Li8MnO6 (R-3); r²SCAN; bulk elastic modulus: 111 GPa
AlB2Ti2 (Cmmm); r²SCAN; ρ: 4.23 g/cm^3; energy relative to competing phases: 24 meV per atom; cohesive energy (E_coh): 5.89 eV per atom; D(E_F): 0.33 per eV per atom
EuNi2Ga3 (P6/mmm); r²SCAN; largest site-resolved magnetic moment: 6.71 μB; saturation magnetisation μ_0M_s: 0.00 T; absolute DOS spin polarization at E_F: 0.00 %; magnetic energy difference ΔE = E_other − E_FM (lowest-energy other order): -6 meV per magnetic atom
Cd2MnTe3 (P3m1); derived from the RPA on the spins' coupling (on r2SCAN+U's orbitals); RPA energy of the ferromagnetic state relative to the most stable antiparallel order: 17 meV per magnetic atom
AgAlSnTe4 (I-4); PBEsol; modulus of rigidity: 15 GPa; Young's modulus: 38 GPa
MgO5Sn2 (Cmcm); HSE06; calculated band gap: 3.6 eV
CoLiMnO4 (Imma); r²SCAN; modulus of rigidity: 81 GPa; Young's modulus: 208 GPa
Ga4O7Sr (C2/c); r²SCAN; modulus of rigidity: 37 GPa; Young's modulus: 100 GPa
Al2Zr5N3 (R-3m), (10-11) surface; r²SCAN; surface energy γ: 1.8 J/m²
Bi4O12Ti3 (Cc); r2SCAN+U; ΔH_f: -2.3 eV per atom
FeNb4P (100) surface (I422); r²SCAN; surface energy γ: 2.6 J/m²
CoGaMg (001) surface (P4_122); r²SCAN; electron work function: 3.9 eV
Ru3Si (P4/mmm); r²SCAN; ρ: 10.59 g/cm^3; energy relative to competing phases: 77 meV per atom; cohesive energy (E_coh): 6.13 eV per atom; D(E_F): 0.61 per eV per atom
Al2GeSe (I-42d); HSE06; calculated direct band gap: 1.99 eV; calculated band gap in the presence of spin-orbit coupling: 1.79 eV
ZnAlPS (R3m); r²SCAN; ρ: 3.22 g/cm^3; energy relative to competing phases: -10 meV per atom; cohesive energy (E_coh): 3.72 eV per atom
Cu2ZnIn2S5 (Cm); r²SCAN; ΔH_f: -0.7 eV per atom
Au4Sc3Zn2 (I4/mmm); r²SCAN; ΔH_f: -0.7 eV per atom
CuAlTeS (Cc); HSE06; calculated band gap: 2.5 eV
Fe11VY (110) surface (Imm2); r²SCAN; surface energy γ: 2.2 J/m²
monoclinic Cl6Na3Y (P2_1/c); r2SCAN+rVV10; volume per atom: 24 Å3/atom [observed: volume = 25.23 Å³/atom (293 K, diffraction)]
B6O (R-3m); derived from r2SCAN and from diffusion Monte Carlo on cohesion (with LDA's fixed nodes); E_coh/V (DMC): 0.865 eV/Å³
AsInO4 (I4_1/a); AFQMC on cohesion (with the RPA's size correction); AFQMC atomization energy per atom: 4.41 eV per atom; relative correlation contribution to the cohesive energy: 50.5 %
rock salt LaSb; r2SCAN+rVV10; ρ: 6.21 g/cm^3; energy relative to competing phases: -270 meV per atom; cohesive energy (E_coh): 5.03 eV per atom; D(E_F): 0.07 per eV per atom [observed: cohesive energy = 913 kJ/mol (heats of formation)]
KRhCd3 (Imma); r²SCAN; ρ: 5.76 g/cm^3; energy relative to competing phases: 27 meV per atom; cohesive energy (E_coh): 2.03 eV per atom; D(E_F): 0.30 per eV per atom